We ran r2SCAN on rhombohedral LuTaC$_{2}$ in #166 and found that its crystal density is 12.68 g/cm^3, its cohesive energy per atom is 7.63 eV/atom and its electronic density of states at the Fermi level N(E$_{F}$) is 0.133 per eV per atom.

When orthorhombic K$_{2}$AgVSe$_{4}$ in #70 is calculated with r²SCAN+rVV10, the volume is 28.0 Å^3/atom. When K2AgVSe4 (Fddd) is measured, the volume is 28.67 Å³/atom (diffraction).

When trigonal BaMgAsH in #156 is calculated with r²SCAN, for one domain at 0 K, the absolute c-axis piezoelectric strain coefficient d$_{33}$ is 27.0 pC/N.

When trigonal Ti$_{3}$O in #162 is calculated with r2SCAN, the formation energy is -1.51 eV/atom.

When CsAgZnTe2 in P21/c is calculated with r²SCAN+rVV10, the formation energy is -0.68 eV/atom.

When cubic Cs$_{2}$SCl$_{6}$ in #225 is calculated with r²SCAN+rVV10, the crystal density is 3.27 g/cm^3, the formation energy ΔE$_{cp}$ relative to the most competing phases is -81 meV/atom and the cohesive energy per atom is 2.70 eV/atom.

We ran PBEsol on monoclinic Ca$_{4}$IrN$_{3}$ in #11 and found that its formation energy is -0.79 eV/atom.

When Zn3CsPI4 in P3m1 is calculated with r²SCAN+rVV10, the crystal density is 4.70 g/cm^3, the formation energy ΔE$_{cp}$ relative to the most competing phases is 21 meV/atom and the cohesive energy per atom is 2.50 eV/atom.

We ran r2SCAN on rhombohedral RhCuH$_{2}$ in #166 and found that its volume is 8.5 Å^3/atom.

When monoclinic Sn$_{2}$Sb$_{2}$Se$_{5}$ in #12 is calculated with r²SCAN+rVV10, the volume is 28.0 Å^3/atom.

When trigonal LiAlTe$_{2}$ in #156 is calculated with HSE06 with spin-orbit coupling, the fraction of the CBM spin texture along a single axis (HSE06) is 50 %, the HSE06 spin splitting at the conduction band minimum is 9 meV, the HSE06 band-gap energy (SOC included) is 0.77 eV, the HSE06 spin splitting at the valence band maximum is 0.000 meV, the HSE06 Rashba coefficient α$_{R}$ at the CBM is 0.50 eV Å and the Rashba parameter at the valence band maximum (HSE06) is 0.00 eV Å.

We ran r2SCAN on orthorhombic RbAl(SO$_{3}$)(OH)$_{2}$ in #40 and found that its formation energy is -1.90 eV/atom.

We ran r²SCAN+rVV10 on ramsdellite-type TiO$_{2}$ and found that its pressure derivative of the average refractive index (dn/dP) is 6.87 10⁻³ per GPa, its max. stress optical coefficient (SOC) is 22.7 per TPa, its maximum acousto-optical figure of merit n⁶p²/(ρv³) for longitudinal sound waves is 11.51 10⁻¹⁵ s³/kg and its max. Brillouin FOM (n⁷p²/ρv) is 738.1 10⁻⁹ m² s/kg.

We ran r²SCAN+rVV10 on trigonal AgBiHgI$_{6}$ in #149 and found that its magnetization M is 0.00 μB per atom.

We ran r²SCAN+rVV10 on In2Te3 in Cc and found that its m$_{e}$* is 0.15 mₑ. Experimentally, In2Te3 (F-43m) has an electron mass of 0.7 m_e (300 K).

When orthorhombic Ac$_{2}$TiO$_{5}$ in #62 is calculated with r2SCAN (remark: without LO-TO splitting), the highest optical phonon frequency at Γ is 809 cm-1.

We ran PBEsol on cubic LuAg$_{4}$In in #216 and found that its 300 K nanowire resistivity for a square cross section 8 nm on a side is 101.4 μΩ-cm.

When rhombohedral AlSeCl$_{7}$ in #160 is calculated with r²SCAN+D4, the calculated E$_{g}$^dir is 2.92 eV.

We ran isotropic Eliashberg theory in PBEsol on ThSi2-type BaGe$_{2}$ and found that its superconducting critical temperature T$_{c}$ from the isotropic Eliashberg equations is 4.4 K.

We ran r²SCAN+rVV10 on tetragonal CuAlGeTe$_{4}$ in #82 and found that its volume is 29.1 Å^3/atom.

We ran r²SCAN+rVV10 on trigonal SrAlSnH in #156 and found that its magnetization M is 0.00 μB per atom.

We ran r²SCAN+rVV10 on monoclinic ZnMoO$_{4}$ in #13 and found that its lowest zone-center optical phonon frequency is 97 cm-1, its highest optical phonon frequency for q → 0 including the nonanalytic term is 903 cm-1 and its mean polar phonon frequency is 201 cm-1.

When cubic BaPd$_{8}$P in #225 is calculated with r2SCAN, the volume is 19.4 Å^3/atom.

When monoclinic MgCdSi$_{2}$As$_{4}$ in #7 is calculated with r²SCAN+rVV10, the formation energy is -0.30 eV/atom.

We ran LDA on ScGeS3 in R-3 and found that its magnetization M is 0.00 μB per atom.

We ran r²SCAN+rVV10 on Li2PtH4 in I4/mmm and found that its rigidity modulus is 16.2 GPa and its Young's modulus (Y) is 42.4 GPa.

We ran PBEsol on Mg2TiNiH4 in P4/mmm and found that its volume is 9.2 Å^3/atom.

When tetragonal Ti$_{2}$TcH$_{2}$ in #139 is calculated with r2SCAN, the smallest principal value of the plasma frequency tensor is 3.98 eV, the largest principal plasma frequency is 5.07 eV, the Fermi velocity (RMS average) is 5.28 10⁵ m/s, the resistivity scaling figure of merit ρ$_{0}$ × λ is 14.0 10⁻¹⁶ Ω m², the ρλ along the best axis is 10.8 10⁻¹⁶ Ω m² and the ρλ along the worst axis is 16.5 10⁻¹⁶ Ω m².

We ran r2SCAN on tetragonal double perovskite Ba$_{2}$YTaO$_{6}$ (remark: without LO-TO splitting) and found that its highest optical phonon frequency at Γ is 815 cm-1.

When trigonal RbAu$_{3}$S$_{2}$ in #164 is calculated with r²SCAN+rVV10, the electron density-of-states effective mass is 0.89 mₑ, the effective electron mass m$_{n}$* in the direction of lowest mass is 0.35 mₑ, the maximum directional electron effective mass is 0.46 mₑ, the vertical energy gap from the conduction band edge to the next band up is 1.05 eV, the hole DOS mass is 0.97 mₑ and the smallest principal effective mass of holes is 0.39 mₑ.

We ran PBEsol on hexagonal WBeB in #187 and found that its volume is 9.2 Å^3/atom.

We ran rev-vdW-DF2 on orthorhombic ThSe$_{2}$ in #62 and found that its magnetization M is 0.00 μB per atom.